Calculated properties

Q: What does DFT (r2SCAN) give for tetragonal Zr2Nb2CN3 (space group P4mm, no. 99)?
A: The density is 7.579 g/cm³, the nearest-neighbor distance averaged over all atoms is 2.209 Å, the a-axis length is 3.191 Å, the unit cell dimension c is 9.089 Å and the average of the 6 shortest interatomic distances from the Zr site is 2.267 Å.

Task: estimate the DFT (r2SCAN) result for NaCl-type BaO (-0.5% equibiaxial strain in (001)).
Answer: density 6.020 g/cm³, nearest-neighbor distance averaged over all atoms 2.757 Å, shortest center-to-vertex distance in the O coordination polyhedron 2.757 Å, maximum first-shell O–neighbour separation r_max 2.781 Å and ε⊥ (normal to the (001) plane) 0.367 %
Experiment gives unstrained BaO (rock salt, Fm-3m) a density of 5.992 g/cm³ (298 K, X-ray density).

Q: What does r²SCAN+D3(BJ) give for trigonal Pd3PtS8 (space group P-3m1, no. 164)?
A: The density is 6.002 g/cm³, the nearest-neighbor distance averaged over all atoms is 2.384 Å, the a-axis length is 7.103 Å, the unit cell dimension c is 4.881 Å, the mean bond length at the Pd site for 6-fold coordination is 2.393 Å and the mean bond length at the Pt site for 6-fold coordination is 2.383 Å.

Task: estimate the DFT (r2SCAN) result for HgO (space group R3m).
Answer: density 10.37 g/cm³, nearest-neighbor distance averaged over all atoms 2.221 Å, a-axis length 3.792 Å and average of the 4 shortest interatomic distances from the Hg site 2.269 Å
Experiment gives HgO (montroydite, orthorhombic, Pnma) a density of 11.1 g/cm³ (277 K).

Q: What does DFT (r2SCAN) give for zinc blende AlSb (-0.75% equibiaxial strain in (110))?
A: The density is 4.235 g/cm³, the nearest-neighbor distance averaged over all atoms is 2.661 Å, the shortest center-to-vertex distance in the Sb coordination polyhedron is 2.661 Å, the maximum first-shell Sb–neighbour separation r_max is 2.670 Å and the ε⊥ (normal to the (110) plane) is 0.465 %.
In the lab, unstrained AlSb (cubic, F-43m) shows a density of 4.26 g/cm³ (298 K).

Task: estimate the DFT (PBEsol) result for tetragonal NbIr5Al4 (space group P4/mmm, no. 123).
Answer: density 13.99 g/cm³, nearest-neighbor distance averaged over all atoms 2.587 Å, a-axis length 2.931 Å, unit cell dimension c 16.05 Å and average of the 12 shortest interatomic distances from the Nb site 2.852 Å

Q: What does DFT (r2SCAN) give for tetragonal NbTe4 (space group P4/mcc, no. 124)?
A: The density is 6.608 g/cm³, the nearest-neighbor distance averaged over all atoms is 2.899 Å, the a-axis length is 6.611 Å, the unit cell dimension c is 6.938 Å and the average of the 8 shortest interatomic distances from the Nb site is 2.899 Å.
Measurements on it find a = 6.502, c = 6.836 Å (295 K, powder XRD).

Task: estimate the DFT (r2SCAN) result for trigonal Al4N2PAs (space group P3m1, no. 156).
Answer: density 3.246 g/cm³, nearest-neighbor distance averaged over all atoms 2.058 Å, a-axis length 3.520 Å, unit cell dimension c 11.53 Å and mean first-shell distance ⟨R⟩ for the Al site 2.126 Å

Q: What does hybrid DFT (HSE06) give for orthorhombic Sr2ZnO3 (space group Immm, no. 71)?
A: The density is 5.453 g/cm³, the nearest-neighbor distance averaged over all atoms is 2.320 Å, the a-axis length is 3.393 Å, the cell length b is 5.036 Å, the unit cell dimension c is 10.29 Å and the average of the 6 shortest interatomic distances from the Sr site is 2.512 Å.

Task: estimate the DFT (r2SCAN) result for monoclinic NaGaSe2S (space group Cm, no. 8).
Answer: density 3.962 g/cm³, nearest-neighbor distance averaged over all atoms 2.472 Å, a-axis length 8.413 Å, cell length b 8.233 Å, unit cell dimension c 3.843 Å and angle between the a and c axes of the conventional cell 117.1 degrees

Q: What does DFT (r2SCAN) give for Zr2AuCu (space group Pmm2)?
A: The density is 9.904 g/cm³, the nearest-neighbor distance averaged over all atoms is 2.830 Å, the a-axis length is 3.224 Å, the cell length b is 4.630 Å, the unit cell dimension c is 4.976 Å and the average of the 12 shortest interatomic distances from the Cu site is 2.973 Å.

Task: estimate the hybrid DFT (HSE06) result for rhombohedral KLaTl2I6 (space group R3, no. 146).
Answer: density 4.430 g/cm³, nearest-neighbor distance averaged over all atoms 3.282 Å, a-axis length 8.758 Å, unit cell dimension c 22.82 Å and average of the 6 shortest interatomic distances from the K site 3.565 Å

Q: What does DFT (PBEsol) give for monoclinic Cd7Sn3 (space group C2/m, no. 12)?
A: The density is 8.286 g/cm³, the nearest-neighbor distance averaged over all atoms is 3.125 Å, the a-axis length is 16.18 Å, the cell length b is 4.481 Å, the unit cell dimension c is 6.458 Å and the angle between the a and c axes of the conventional cell is 101.9 degrees.

Task: estimate the DFT (r2SCAN) result for antifluorite Mg2C (-1.5% equibiaxial strain in (001)).
Answer: density 2.603 g/cm³, nearest-neighbor distance averaged over all atoms 2.324 Å, shortest center-to-vertex distance in the C coordination polyhedron 2.324 Å, maximum first-shell C–neighbour separation r_max 2.324 Å and ε⊥ (normal to the (001) plane) -0.013 %
In experiments on unstrained Mg2C (cubic, Fm-3m), the density is 2.503 g/cm³.

Q: What does hybrid DFT (HSE06) give for tetragonal Cs2HgSiSe4 (space group I-42m, no. 121)?
A: The density is 5.064 g/cm³, the nearest-neighbor distance averaged over all atoms is 2.662 Å, the a-axis length is 8.684 Å, the unit cell dimension c is 7.048 Å and the average of the 14 shortest interatomic distances from the Cs site is 3.902 Å.

Q: What does DFT (r2SCAN) give for rhombohedral HgZn3STe3 (space group R3m, no. 160)?
A: The density is 6.049 g/cm³, the nearest-neighbor distance averaged over all atoms is 2.560 Å, the a-axis length is 4.278 Å, the unit cell dimension c is 42.18 Å and the average of the 4 shortest interatomic distances from the Zn site is 2.584 Å.

Task: estimate the DFT (r2SCAN) result for orthorhombic Ga5PAs3Sb (space group Imm2, no. 44).
Answer: density 5.161 g/cm³, nearest-neighbor distance averaged over all atoms 2.459 Å, a-axis length 4.045 Å, cell length b 4.046 Å, unit cell dimension c 28.55 Å and average of the 4 shortest interatomic distances from the Ga site 2.477 Å

Task: estimate the DFT (PBEsol) result for Ti2CSi (space group Pmn21).
Answer: density 4.709 g/cm³, nearest-neighbor distance averaged over all atoms 2.166 Å, a-axis length 2.954 Å, cell length b 6.755 Å, unit cell dimension c 4.801 Å and mean first-shell distance ⟨R⟩ for the Ti site 2.343 Å

Q: What does DFT (r2SCAN) give for triclinic AgPd3AuSn (space group P1, no. 1)?
A: The density is 12.40 g/cm³, the nearest-neighbor distance averaged over all atoms is 2.799 Å, the a-axis length is 4.872 Å, the cell length b is 4.903 Å, the unit cell dimension c is 5.400 Å and the mean bond length at the Ag site for 12-fold coordination is 2.867 Å.

Q: What does DFT (r2SCAN) give for orthorhombic HfMn2Cu2Zn (space group Imm2, no. 44)?
A: The density is 10.09 g/cm³, the nearest-neighbor distance averaged over all atoms is 2.372 Å, the a-axis length is 4.397 Å, the cell length b is 4.884 Å, the unit cell dimension c is 7.368 Å and the mean bond length at the Cu site for 6-fold coordination is 2.460 Å.

Task: estimate the DFT (r2SCAN) result for cubic CaRuPdIn (space group F-43m, no. 216).
Answer: density 8.313 g/cm³, nearest-neighbor distance averaged over all atoms 2.865 Å, a-axis length 6.616 Å and average of the 8 shortest interatomic distances from the Ca site 2.865 Å

Q: What does DFT (PBEsol) give for SrPtSn2Si (space group I4mm)?
A: The density is 7.934 g/cm³, the nearest-neighbor distance averaged over all atoms is 2.681 Å, the a-axis length is 4.640 Å, the unit cell dimension c is 10.66 Å and the average of the 17 shortest interatomic distances from the Sr site is 3.535 Å.

Task: estimate the DFT (r2SCAN) result for tetragonal RbCu4S3 (space group P4/mmm, no. 123).
Answer: density 5.036 g/cm³, nearest-neighbor distance averaged over all atoms 2.456 Å, a-axis length 3.894 Å, unit cell dimension c 9.477 Å and average of the 20 shortest interatomic distances from the Rb site 3.678 Å
When it is measured, the density is 4.975 g/cm³ (tetragonal, X-ray density) and a = 3.928, c = 9.43 Å (KCu4S3 type, single crystal, X-ray diffraction).

Q: What does r²SCAN+D3(BJ) give for rhombohedral Ti3S3Se2Te (space group R3, no. 146)?
A: The density is 4.513 g/cm³, the nearest-neighbor distance averaged over all atoms is 2.474 Å, the a-axis length is 6.059 Å, the unit cell dimension c is 18.24 Å and the average of the 6 shortest interatomic distances from the Ti site is 2.518 Å.